Calculated properties

At the PBEsol level, Hg$_{2}$Mg$_{3}$ZnS$_{4}$Se$_{2}$ (Pm) shows a volume per atom of 24.0 Å^3/atom. According to r2SCAN, ordered ZnSe$_{0.8}$Te$_{0.2}$ (R3m) has a volume per atom of 23.9 Å^3/atom. According to PBEsol, Li$_{2}$Ca$_{2}$Br$_{3}$Cl$_{3}$ (P1) has a volume per atom of 25.0 Å^3/atom. According to PBEsol, Ca$_{4}$GeTe$_{5}$ (I4) has a volume per atom of 30.3 Å^3/atom. At the optB88-vdW level, Sb$_{3}$S$_{2}$ (I4/mmm) shows a volume per atom of 25.3 Å^3/atom. According to r2SCAN, sinoite (disilicon dinitride oxide) (under uniaxial strain of -0.5% in the [001] direction) has a volume per atom of 11.8 Å^3/atom. Experimentally, unstrained Si2N2O (Cmc21) has a volume of 11.70 Å³/atom (diffraction). At the r2SCAN level, CsKCd$_{2}$OSe$_{2}$ (Cm) shows a volume per atom of 27.9 Å^3/atom. According to r2SCAN, Au$_{2}$Cd (Immm) has a volume per atom of 18.4 Å^3/atom. According to PET-MAD-S 1.6 (machine-learned potential), Cd3Hg3Se2Te4 (Cm) (-1.2% uniaxial strain along [010]) has a volume per atom of 33.1 Å^3/atom. According to PET-OMat-S (machine-learned potential), Sc4InN5 (I4/m) has a volume per atom of 11.8 Å^3/atom. According to r2SCANh, CaLaNS (R3m) has a volume per atom of 20.7 Å^3/atom. At the WC level, Y$_{3}$InS$_{6}$ (R3) shows a volume per atom of 23.9 Å^3/atom. At the HSE06 level, In4Al3N7 (R3m) shows a volume per atom of 13.2 Å^3/atom. At the MACE-MPA-0 (machine-learned potential) level, Ca$_{3}$Pd$_{6}$Sn$_{2}$Pb (C2/m) shows a volume per atom of 21.4 Å^3/atom. According to r2SCAN, Cd$_{2}$Hg$_{2}$ZnS$_{5}$ (Imm2) has a volume per atom of 24.4 Å^3/atom. According to r2SCAN, Rb$_{2}$CdF$_{2}$Br$_{2}$ (I4/mmm) has a volume per atom of 25.5 Å^3/atom.